Computed values

In3LiNi6Sb3 (P-6m2, #187) | SevenNet-0 (machine-learned potential) (remark: without LO-TO splitting) | top optical phonon: 334 cm⁻¹
Cd2Ta3 (P4/mbm) | PET-OMat-S (machine-learned potential) | energy of formation: 0.67 eV per atom
MgHgSeTe (P3m1) | MACE-MPA-0 (machine-learned potential) | volume: 32.7 Å³ per atom
Al3AsInN3 (P3m1, #156), +1% biaxial strain in the (0001) plane | PBEsol | volume: 14.4 Å³ per atom
As2CdSrZn (P3m1, #156) | PBEsol+U | volume: 23.5 Å³ per atom
AlInN3Sc (P3m1, #156), -0.75% uniaxial strain along [11-20] | MACE-MPA-0 (machine-learned potential) | volume: 10.9 Å³ per atom
CaPb2 (P6_3/mmc, #194) | PBE+D3(BJ) (remark: doubtful: it includes the strain energy of another functional's geometry) | energy of formation: -0.33 eV per atom
rock-salt titanium(III) nitride, -4.5% biaxial strain in the (001) plane | LDA | volume: 8.5 Å³ per atom [lab value: unstrained TiN (Fm-3m): volume 9.51 Å³/atom (diffraction)]
CaCd2Sb2 (P-3m1, #164) | PBEsol (remark: doubtful: the gap is so narrow that the bands may be crossed or inverted) | theoretical smallest direct gap: 0.260 eV
FePS3 (C2/m), +0.75% biaxial strain in the (001) plane | rVV10 | net moment: 0.79 μB per atom
Al3BN6Sc2 (Cm, #8) | PBE | lattice constant a: 11.12 Å | lattice constant b: 3.196 Å | lattice constant c: 7.389 Å | density: 3.388 g/cm³ | mean distance to the nearest neighbour: 1.829 Å | β of the conventional cell: 97.25 °
hexagonal lanthanum oxysulphide, -1.2% biaxial strain in the (10-10) plane | PBEsol | lattice constant c: 6.789 Å | density: 5.995 g/cm³ | mean distance to the nearest neighbour: 2.501 Å | shortest distance from S to its first shell of neighbours: 2.983 Å | longest distance from S to its first shell of neighbours: 3.009 Å | strain normal to the (10-10) plane: 1.086 % [lab value: unstrained La2O2S (Ce2O2S type, P-3m1): a = 4.04, c = 6.89 Å; unstrained La2O2S (P-3m1): density 5.87 g/cm³ (293 K)]